## Mg2SrP2O8 (R-3)
HSE results
remark: doubtful: it includes the strain energy of another functional's geometry
E_f: -2.87 eV atom⁻¹

## In2SbBi (I-42d)
PET-MAD-S 1.6 (machine-learned potential) results
E_f: -0.16 eV atom⁻¹

## MgSnPBi (I212121)
DFT-LDA results
E_f: -0.11 eV atom⁻¹

## GaCu7 (Fm-3m)
WC results
E_f: -0.06 eV atom⁻¹

## TiMoRu6 (P4/mmm)
GGA-PBEsol results
E_f: -0.09 eV atom⁻¹

## In2CCl2 (P-3m1)
r²SCAN results
E_f: -0.31 eV atom⁻¹

## NbHfTa2C2 (P-1)
GGA-PBEsol results
E_f: -0.63 eV atom⁻¹

## NaCs5H4F2 (Cmmm)
SevenNet-l3i5 (machine-learned potential) results
E_f: -0.92 eV atom⁻¹

## MgCu2SiSe2Te2 (Fmm2)
HSE results
E_f: -0.53 eV atom⁻¹

## InZrTi (I4mm)
r²SCAN+SOC results
E_f: -0.25 eV atom⁻¹

## Ge4SSe3 (Pmmm)
DFT-LDA results
remark: doubtful: it includes the strain energy of another functional's geometry
E_f: -0.24 eV atom⁻¹

## Cu6ZnMg2Ba3 (C2/m)
DFT-LDA results
E_f: 0.00 eV atom⁻¹

## AlEr2La (P4/mmm)
r²SCAN results
remark: doubtful
E_f: -0.27 eV atom⁻¹

## ScV2N2 (Immm)
r²SCAN results
E_f: -1.40 eV atom⁻¹

## Hf4CN2 (I4/mmm)
SG4 results
E_f: -1.41 eV atom⁻¹

## SrNi2P2 (I4/mmm)
DFT-LDA results
remark: doubtful: it relaxed to a cell whose proportions differ from the given one's by over 8%
E_f: -0.90 eV atom⁻¹

## CaBaF2Br2 (P4mm)
PET-MAD-S 1.6 (machine-learned potential) results
E_f: -3.40 eV atom⁻¹

## Hf2ZrTiS4Se4 (C2/m)
rev-vdW-DF2 results
remark: doubtful: it includes the strain energy of another functional's geometry
E_f: -1.48 eV atom⁻¹

## InTe (R-3m)
DFT-LDA results
remark: doubtful: it includes the strain energy of another functional's geometry
E_f: -0.27 eV atom⁻¹
experimental value: InTe (I4/mcm): formation enthalpy = -71.2 kJ/mol (298.15 K, direct synthesis in a calorimetric bomb)

## Al2NP (Pmn21)
PBEsol+D3 results
E_f: -0.88 eV atom⁻¹

## Ca2PF (Pmmn)
SevenNet-l3i5 (machine-learned potential) results
E_f: -2.15 eV atom⁻¹

## AlTe (Fm-3m)
HSE06+D3(BJ) results
remark: doubtful: it includes the strain energy of another functional's geometry
E_f: -0.25 eV atom⁻¹

## IrNaS2 (R-3m)
PET-OMAD-S (machine-learned potential) results
E_f: -0.74 eV atom⁻¹

## Zr3Zn (Pmm2)
r²SCAN results
E_f: -0.01 eV atom⁻¹

## ordered Zr3Ga0.5Al0.5 (P-6m2)
LAK results
remark: doubtful: it includes the strain energy of another functional's geometry
E_f: -0.28 eV atom⁻¹

## Cs3H2F (P-3m1)
PBEsol+D3(BJ) results
remark: doubtful: it includes the strain energy of another functional's geometry
E_f: -1.09 eV atom⁻¹

## GaIn2N3 (Cmc2_1)
r²SCAN results
E_f: -0.25 eV atom⁻¹

## Pb4S2SeTe (I-42m)
GGA-PBEsol results
E_f: -0.24 eV atom⁻¹

## VCu (Cmmm)
PET-OMAD-S (machine-learned potential) results
E_f: 0.18 eV atom⁻¹

## SnGeSTe (Pmn2_1)
r²SCAN+rVV10 results
E_f: -0.29 eV atom⁻¹

## Bi4CaSr3K2Rb2 (Fmm2)
optB88-vdW results
E_f: -0.74 eV atom⁻¹

## AlGa3In3Sb7 (R3m)
r²SCAN results
E_f: -0.22 eV atom⁻¹